First-principles data

With HSE06, we obtain for N2 Se1 Sn4 Te1 [#187] a heat of formation of 0.45 eV atom⁻¹.
With PBEsol, we obtain for Al6 In1 Sb7 [#146] a heat of formation of -0.11 eV atom⁻¹.
With PBEsol, we obtain for Bi1 Nb2 Sb1 Ti2 [#107] a heat of formation of -0.13 eV atom⁻¹.
Calculations on Mn2MoN [P-6m2] with RPA@PBEsol (remark: doubtful: it includes the strain energy of another functional's geometry) yield a heat of formation of -0.07 eV atom⁻¹.
With r2SCAN, we obtain for Ag3 Bi1 Ga2 Se6 [#82] a heat of formation of -0.41 eV atom⁻¹.
With WC, we obtain for CuAsN2 [C2] (remark: doubtful: it includes the strain energy of another functional's geometry) a heat of formation of 0.44 eV atom⁻¹.
With PET-OMat-S (machine-learned potential), we obtain for CoAuInSb [P-1] a heat of formation of -0.02 eV atom⁻¹.
Calculations on Ca2 Sn1 Te3 [#164] with MACE-MPA-0 (machine-learned potential) yield a heat of formation of -1.20 eV atom⁻¹.
Calculations on H8 Pb8 Se1 Te3 [#12] with N12 (remark: doubtful: it includes the strain energy of another functional's geometry) yield a heat of formation of 0.20 eV atom⁻¹.
Calculations on Ni4 Re1 [#87] with r2SCAN yield a heat of formation of -0.02 eV atom⁻¹.
With SevenNet-l3i5 (machine-learned potential), we obtain for Hg1 N3 O6 Tl1 [#146] a heat of formation of -0.32 eV atom⁻¹.
With PBEsol, we obtain for Cu1 Ga1 Hg2 S1 Se3 [#8] a heat of formation of -0.33 eV atom⁻¹.
With PBEsol, we obtain for Ag12 Cr2 Mo1 [#87] a heat of formation of 0.32 eV atom⁻¹.
With r2SCAN, we obtain for Ag1 C2 Rb1 [#131] a heat of formation of 0.27 eV atom⁻¹.
Calculations on Hf1 O7 Sn1 Sr3 [#107] with PBEsol yield a heat of formation of -2.90 eV atom⁻¹.
With PBEsol+D3, we obtain for As1 Ca1 Zn1 [#12] a heat of formation of -0.78 eV atom⁻¹.
Calculations on Al3 As8 Ga2 Sc3 [#35] with r2SCAN yield a heat of formation of -0.71 eV atom⁻¹.
Calculations on Li3AsO4 [P-43n] with SevenNet-0 (machine-learned potential) yield a heat of formation of -1.84 eV atom⁻¹. As measured, Li3AsO4 (Pmn21) has a formation enthalpy of -1702 kJ/mol (298 K, Barin's thermochemical tables).
Calculations on InGa3BP5 [R3m] with MACE-MPA-0 (machine-learned potential) yield a heat of formation of -0.17 eV atom⁻¹.
Calculations on As1 In5 Sb2 Sn1 Te1 [#1] with PET-OMat-S+D3(BJ) (machine-learned potential) yield a heat of formation of -0.08 eV atom⁻¹.
Calculations on Ca3 O6 S1 [#148] with LDA yield a heat of formation of -2.73 eV atom⁻¹.
With N12, we obtain for VIrSe4 [C2/m] (remark: doubtful: it includes the strain energy of another functional's geometry) a heat of formation of -0.34 eV atom⁻¹.
Calculations on Ge4 In2 La3 [#12] with HSE06 (remark: doubtful: it includes the strain energy of another functional's geometry) yield a heat of formation of -0.68 eV atom⁻¹.
With BLYP, we obtain for Cu2 Pt1 [#164] a heat of formation of -0.11 eV atom⁻¹.